DFT results

| formula | space group | case | theory | remark | mean atomic volume [Å³ per atom] | lab value |
|---|---|---|---|---|---|---|
| MgHfPtZn | F4̄3m, cubic | under 10 GPa | hybrid DFT (HSE06) | - | 16 | - |
| Y₃Lu₅O₄ | C2, monoclinic | - | DFT (r2SCAN) | - | 19 | - |
| Ge3Si2C | P3m1 | +2.4% biaxial strain in the (11-20) plane | DFT (r2SCAN) | - | 19 | - |
| MgTlInSnS₄ | I222, orthorhombic | - | DFT (PBEsol) | - | 24 | - |
| SiC2N4 | Pn-3m | - | hybrid DFT (HSE06) | - | 21 | - |
| MgTl2SiSe4 | I-42m | - | PET-OMat-S (machine-learned potential) | - | 28 | - |
| La₂FeAlO₆ | I4/m, tetragonal | -1.5% isotropic strain within the (001) plane | HISS | not the ground state | 11 | - |
| AuAsO₂ | P2₁/m, monoclinic | - | DFT (PBEsol) | - | 14 | - |
| RbSrIrH₆ | F4̄3m, cubic | - | mBEEF | - | 14 | - |
| YAgS₂ | P2/m, monoclinic | - | vdW-DF2 | - | 26 | - |
| Hf₃SSe₄Te | P3m1, trigonal | +0.5% [112̄0] uniaxial strain | rVV10 | - | 26 | - |
| Cd₂SeTe | P4̄m2, tetragonal | -2.25% [001] uniaxial strain | DFT (r2SCAN) | - | 32 | - |
| RbScO₂ | I4̄2d, tetragonal | under 3 GPa | SevenNet-0 (machine-learned potential) | - | 19 | RbScO2 (P63/mmc) at ambient pressure: volume = 14.63 Å³/atom (diffraction) |
| CoCuPt₈ | Cmmm, orthorhombic | - | hybrid DFT (HSE06) | doubtful | 15 | - |
| MoSiGe | P3₂12, trigonal | under 9 GPa | DFT (PBEsol) | - | 13 | - |
| Sr2Mg2HfScAu4 | C222 | - | DFT (r2SCAN) | - | 24 | - |